B2 Mg1 O6 Sn1 (space group R-3); r²SCAN; volume: 9.6 Å^3/atom; vs measured: volume = 9.55 Å³/atom (diffraction)
BaSeF6 (space group R-3m); r²SCAN; volume: 14.9 Å^3/atom
ZrPd5Te (space group P4/mmm); r²SCAN; volume: 17.9 Å^3/atom
Na1 O6 Re2 (space group Fm-3m); GGA-PBEsol; volume: 12.1 Å^3/atom
B1 zirconium monocarbide; GGA-PBEsol; volume: 12.7 Å^3/atom; vs measured: volume = 12.98 Å³/atom (298 K, diffraction)
Co1 O48 Sc7 Sr16 W8 (space group P1); r2SCAN+U; volume: 12.9 Å^3/atom
Cu2 O2 Pb1 (space group C2/c); HSE; volume: 15.5 Å^3/atom; vs measured: volume = 15.08 Å³/atom (diffraction)
O16 Sb1 Sn7 (space group Immm); r2SCANh; volume: 12.2 Å^3/atom
Au8 Nb1 S16 Sc7 (space group C2/m); r2SCANh; volume: 22.6 Å^3/atom
Pt1 Se7 Ta2 (space group C2/m); r2SCAN+rVV10; volume: 22.4 Å^3/atom
Fe6Zn2C (space group Fm-3m); r²SCAN; volume: 11.5 Å^3/atom
Cr3 Fe1 O8 Zn2 (space group R-3m); r²SCAN; volume: 10.4 Å^3/atom
O6 Sc3 Ti1 (space group R-3); r²SCAN; volume: 11.7 Å^3/atom
Sr11PbV24O72 (space group Pm); r²SCAN; volume: 12.5 Å^3/atom
ZrCu5 (space group F-43m); r2SCAN+rVV10; volume: 13.1 Å^3/atom
Cd8 Rh1 Te12 Zn3 (space group P1); r2SCAN+rVV10; volume: 32.2 Å^3/atom
Hf1 Mn6 Sn6 (space group P6/mmm); r²SCAN; volume: 18.7 Å^3/atom
Cu1 Sn2 (space group Fm-3m); GGA-PBEsol; volume: 21.7 Å^3/atom
B1 Ge31 (space group I-43m), NM calculation; r²SCAN; volume: 22.1 Å^3/atom
Ca2 O3 Sr1 (space group P-3m1); r²SCAN; volume: 14.8 Å^3/atom
Co1 Cu1 Ge2 Zr2 (space group Pmc21); r2SCAN+rVV10; volume: 15.8 Å^3/atom
AlGe (space group P21/c); r²SCAN; volume: 21.0 Å^3/atom
Ca1 Co2 Si3 (space group I4/mmm); r2SCAN+rVV10; volume: 14.9 Å^3/atom
Ag1 O2 Sc1 (space group R-3m); r²SCAN; volume: 12.5 Å^3/atom
C18 Hf36 Si17 Zr1 (space group P-6m2); r²SCAN; volume: 15.6 Å^3/atom
Ag1 Li2 Sn2 (space group I41/amd); r²SCAN; volume: 21.0 Å^3/atom
Bi5Fe2O12 (space group C2/m); r2SCAN+rVV10; volume: 13.5 Å^3/atom
ordered TbTe0.5S0.5 (space group R3m); r²SCAN; volume: 25.1 Å^3/atom
Ca2 Cl5 Cs3 I2 (space group I4/mmm); r²SCAN; volume: 37.0 Å^3/atom
Y2In (space group Pnma), no spin; r²SCAN; volume: 28.8 Å^3/atom; vs measured: Y2In (P63/mmc): volume = 28.26 Å³/atom (diffraction)
In1 O4 W1 (space group P-1); GGA-PBEsol; volume: 11.9 Å^3/atom
Hf2 N2 Ni1 (space group I4/mmm); r²SCAN; volume: 11.7 Å^3/atom